Simulation summary

[transition-state theory on optB88-vdW//r²SCAN+rVV10] clean Cu(111) surface, reaction [C5HF6O2]* + Hf(NMe2)4 → NMe2* + [C5HF6O2]Hf(NMe2)3* (Hf(NMe2)4 = tetrakis(dimethylamido)hafnium) at a full inhibitor layer of hexafluoroacetylacetone (enol) (bound by Hhfac → C5HO2F6* + ½ H2; 2.7 per nm²), less one molecule per cell,, 10 Pa gas pressure, 1.48 nm² cell (remark: not checked against measurements; the product can fall back, so it assumes a further step that takes 1 s; with estimated vibrations): log10 of net reaction events per site per second at 150 °C, disregarding competing reactions = -3.5, log10 of net reaction events per site per second at 250 °C, disregarding competing reactions = -6.4, log10 of net reaction events per site per second at 350 °C, disregarding competing reactions = -8.3
[r²SCAN ΔSCF on r²SCAN+rVV10 geometries] bare monoclinic HfO2(-111), Hf atom (bonded to 3 N and 5 C, and to 2 O of the surface) of intact adsorbed HfCp(NMe2)3, coverage 0.76 per nm² (remark: not checked against measurements; less sure for a transition metal in a compound): Hf 4f7/2 core-level shift relative to Hf bonded to 3 N and 5 C in gas-phase HfCp(NMe2)3 = 0.73 eV, initial-state part of the Hf 4f7/2 shift (relative to Hf bonded to 3 N and 5 C in gaseous HfCp(NMe2)3) = 1.74 eV, final-state (screening) part of the Hf 4f7/2 shift (relative to Hf bonded to 3 N and 5 C in gaseous HfCp(NMe2)3) = -1.01 eV
[optB88-vdW//rev-vdW-DF2] reaction Ru(acac)2(CO)2* + H* → Ru(acac)(CO)2* + Hacac* on Ru(0001) precovered with 5.0 H per nm², 1.59 nm² cell, Hacac: acetylacetone (enol), acac: acetylacetonate (remark: the same calculation in rev-vdW-DF2 missed its lab check on clean surfaces' barriers; the search may have missed a lower arrangement of the layer; only an estimate, as no saddle converged): activation energy relative to the separately adsorbed reactants = 1.36 eV
[r²SCAN-D4/SMD//B3LYP-D4 with no outer waters] the aqueous conversion of [Bi(NH3)4(H2O)4]³⁺ (distorted dodecahedral, singlet) to [Bi(NH3)4(H2O)]³⁺ (square pyramidal, singlet), balanced by liquid water (remark: not checked against measurements): standard ΔG at 25 °C = 0.9 kJ/mol
[ωB97M-V//ωB97X-D3(BJ)] gaseous CH3CH2CH2CH2OCO (remark: not checked against measurements): AIE = 6.79 eV
[r²SCAN] amorphous gallium zinc oxide with an atomic Ga:Zn ratio of 1:5, O atom (bonded to 3 Zn; 1.78 Å from the defect) at interstitial H (charge -1; as a hydroxyl; nearest metals Zn at 2.4 Å, Zn at 2.4 Å, Zn at 2.6 Å, Zn at 2.6 Å and Zn at 2.7 Å) (remark: such values missed their lab check; a learned potential made the glass; metals trap two of the electrons, and in HSE06 such forms are almost never as stable as charge +1; includes a lasting rearrangement of the glass): ¹⁷O quadrupolar coupling constant C_Q = 4.33 MHz, ηQ = 0.35
[PBEsol ΔSCF on r²SCAN+rVV10 geometries] (-111)-oriented monoclinic ZrO2 after surface hydroxylation (4.5 × 10¹⁴ OH/cm² in bridging sites), surface Zr atom (bonded to 6 O, and to Cl of the adsorbate; 1.5 Å below the adsorbate-free surface's top heavy atom) beside reacted SiH2Cl2 (split into SiH2 (on O) and 2 × Cl (on Zr)), surface concentration Γ = 0.75 nm⁻² (remark: its lab check passed, but had no case like this; other products may be lower; less sure for a transition metal in a compound): Zr 3d5/2 BE shift from the substrate signal = -0.21 eV
[HSE06] monoclinic BaTl4 in C2/m, monoclinic, r2SCAN-optimized geometry with lattice parameters b < c < a: Fermi velocity averaged over the Fermi surface = 6.66 ×10⁵ m/s
[harmonic transition-state theory on optB88-vdW//rev-vdW-DF2] the reaction Mo((CH3)3CN)2(N(CH3)2)2* → Mo(CH3C(CH2)(CH3)N)((CH3)3CN)(N(CH3)2)2* + H* on Mo(110) precovered with 2.3 (CH3)3CN per nm², 1.75 nm² cell (remark: the same calculation in rev-vdW-DF2 missed its lab check on clean surfaces' barriers; may be too fast, as any rise to the separated fragments isn't counted): log10(kf/s⁻¹) at 200 °C = 7.7, log10(kf/s⁻¹) at 300 °C = 8.7, log10(kf/s⁻¹) at 400 °C = 9.3, log10 of the unblocked reaction probability per gas-surface encounter at 300 °C (no blocking by the layer) = -0.6
[ωB97M-V//ωB97X-D3(BJ)] gas-phase dissociation Si2H5(NiPr2)⁻ → SiH3SiHN(CH(CH3)2)2 + H⁻, parent molecule: (diisopropylamino)disilane (remark: not checked against measurements; the ion is at best metastable): fragmentation energy at 0 K = 2.23 eV
[RPBE//rev-vdW-DF2] δ-WO3 (remark: has imaginary modes; on a k-mesh that can miss the band edges): theoretical band gap = 1.83 eV; vs experimental value: band gap = 2.75 eV (triclinic delta)
[r²SCAN ΔSCF on r²SCAN+rVV10 geometries] bare (0001) surface of α-Al2O3, surface Al atom (bonded to H and 3 O; 0.3 Å above the adsorbate-free surface's top heavy atom) beside intact adsorbed trisilylamine, surface concentration Γ = 0.73 nm⁻² (remark: its lab check passed, but had no case like this; its calibration, in a metal, may not carry over; at best metastable, as a reacted form is lower): Al 2p3/2 XPS binding energy referred to the vacuum level of the surface before adsorption and calibrated to a single measured peak = 78.28 eV
[RPBE//rev-vdW-DF2] CH3CH2CH3* → CH3CHCH3* + H* on C49 TiSi2(021) (Si-terminated, a < c < b setting) (remark: the reactant is unbound in this method, so this means little): forward activation barrier from the adsorbed reactant = 1.76 eV
[ωB97M-V//r²SCAN+rVV10] NF3 on hydroxylated h-La2O3(0001) (10.0 OH/nm²), adsorbed without dissociation, 0.83/nm² (remark: not checked against measurements; one of several forms of this termination; the surface is metastable, as it has a lower form; at best metastable, as a reacted form is lower in r2SCAN+rVV10): adsorption energy E_ads (negative = exothermic) = -0.29 eV
[harmonic free energies on optB88-vdW//rev-vdW-DF2] an adlayer of NH3 on Sc/Si-terminated ScSi(010) (axes c < a < b), 1.16 nm² cell (remark: not checked against measurements; rough, and ignores reactions): equilibrium adsorbate coverage at 200 °C, p(NH3) = 10 Pa = 0.9 per nm², equilibrium adsorbate coverage at 300 °C, p(NH3) = 10 Pa = 0.0 per nm², equilibrium adsorbate coverage at 400 °C, p(NH3) = 10 Pa = 0.0 per nm²
[HSE06 on r²SCAN geometries] amorphous In-Ga-Zn-O (In:Ga:Zn = 1:3:2), O atom (bonded to 2 Ga and 1 Zn; 2.43 Å from the defect) at an O vacancy holding one H (charge -1; as H on metal; the missing O was bonded to 2 In, 1 Ga and 1 Zn; nearest metals In at 2.0 Å, In at 2.2 Å, Ga at 2.2 Å, Zn at 2.3 Å and Ga at 3.5 Å) (remark: such values missed their lab check; a learned potential made the glass; metals trap two of the electrons, and in HSE06 such forms are almost never as stable as charge +1): ¹⁷O quadrupolar coupling constant C_Q = 5.23 MHz
[ωB97M-V//ωB97X-D3(BJ)] the gas-phase dissociation AgCl(PMe3)⁺ → AgCl⁺ + PMe3 (remark: not checked against measurements): fragmentation energy at 0 K = 2.95 eV
[PBEsol on r²SCAN geometries] amorphous SiO2 with one added Ca atom, mean of per-cell minimum-energy sites (remark: not checked against measurements; a learned potential made the glass): E(2+/0) - E_VBM = 3.43 eV
[HSE06 ΔSCF on r²SCAN+rVV10 geometries] amorphous SiO2 with 4.1 Si-CH3 per nm², F atom (bonded to Si of the surface) of reacted atomic F (bonded to the surface, from which CH3 came loose), coverage 0.69 per nm² (remark: its lab check passed, but had no case like this; one small patch, and a learned potential made the glass; other products may be lower): F 1s XPS binding energy referred to the vacuum level of the surface before adsorption and calibrated to a single measured peak = 691.84 eV
[LC-ωPBE + transition-state theory with a kT/h prefactor] Ga3≡N• dangling bond near the SiO2/polar GaN interfaces, 0.8 Å into the GaN from interface 2, the N face, (000-1), of GaN against SiO2, total charge 0, reaction: N• + H2 → N-H + H (remark: one path at one site in one model; a higher saddle may be missing; not checked against measurements): log10(kf/s⁻¹) with zero-point energy correction at 125 °C = 3.7, log10(kf/s⁻¹) with zero-point energy correction at 400 °C = 7.7, decadic logarithm of the ZPVE-corrected rate constant of the reverse reaction in s⁻¹ at 125 °C = -3.1, decadic logarithm of the ZPVE-corrected rate constant of the reverse reaction in s⁻¹ at 400 °C = 3.7
[ωB97M-V/C-PCM//B3LYP-D4] reaction of the F⁻ anion with Si(OH)F2–OSiH3 (model compound for SiO2) that cleaves the Si–O linkage in water, 1 further explicit water, etchant at 1 mol/L, associative path (remark: this method missed its lab check; with so few waters the separated reactants lie too high, so the etchant seems too reactive): G_rel of the reactant complex (RC) at 25 °C, with the infinitely separated reactants set to zero = -26.8 kJ/mol, free energy of the Si–F bond-forming transition state TS1 relative to the isolated reactants at 25 °C = -8.4 kJ/mol, G_rel of the intermediate (adduct, 25 °C, separated reactants as reference) = -55.4 kJ/mol, G_rel of transition state 2 (H transfer and Si–O bond rupture, 25 °C, zero at the isolated reactants) = 24.0 kJ/mol, Gibbs energy ΔG of the post-reactive complex relative to the reactants at infinite separation (25 °C) = -47.8 kJ/mol
[PW6B95-D3(BJ)//ωB97X-D3(BJ)] the gas-phase protolysis Pt(MeCp)(CH3)3 + N2H4 → Pt(NH2NH)(CH3)3 + MeCpH, MeCpH: 1-methylcyclopentadiene (remark: the same calculation in ωB97M-V missed its lab check on activation energies; the saddle lies below the separated products): activation enthalpy at 298 K relative to the separated reactants on the singlet surface = 108.8 kJ/mol
[r²SCAN] monoclinic HfZrO4 in Pc, monoclinic, vacancy–F defect pair (Vac_{O}–F_{O}), polar orthorhombic phase, alternating Hf and Zr (001) planes, charge state +1, at the O site coordinated by 2 Hf (2.12–2.24 Å) and 2 Zr (2.15–2.26 Å) and the O site coordinated by 2 Hf (2.04–2.13 Å) and 1 Zr (2.17 Å) (remark: such values missed their lab check, which had only other elements): initial-state ΔBE(Zr 3d) vs. defect-free crystal (single atom at r = 2.9 Å from defect center) = -0.14 eV, initial-state ΔBE(Zr 3d) vs. defect-free crystal (single atom at r = 3.6 Å from defect center) = -0.42 eV, initial-state ΔBE(Zr 3d) vs. defect-free crystal (single atom at r = 3.9 Å from defect center) = 0.23 eV
[r²SCAN] low-density amorphous InGaZnO4 (5.53 g/cm³), O atom (neighbours Ga at 1.86 Å (which has 4 O), In at 2.20 Å (6 O), In at 2.22 Å (5 O), In at 2.29 Å (5 O)), undefected host, quenched structure no. 1 (remark: not checked against measurements; a learned potential made the glass): O 1s BE shift (initial state only) vs. mean O BE of the defect-free film = 0.32 eV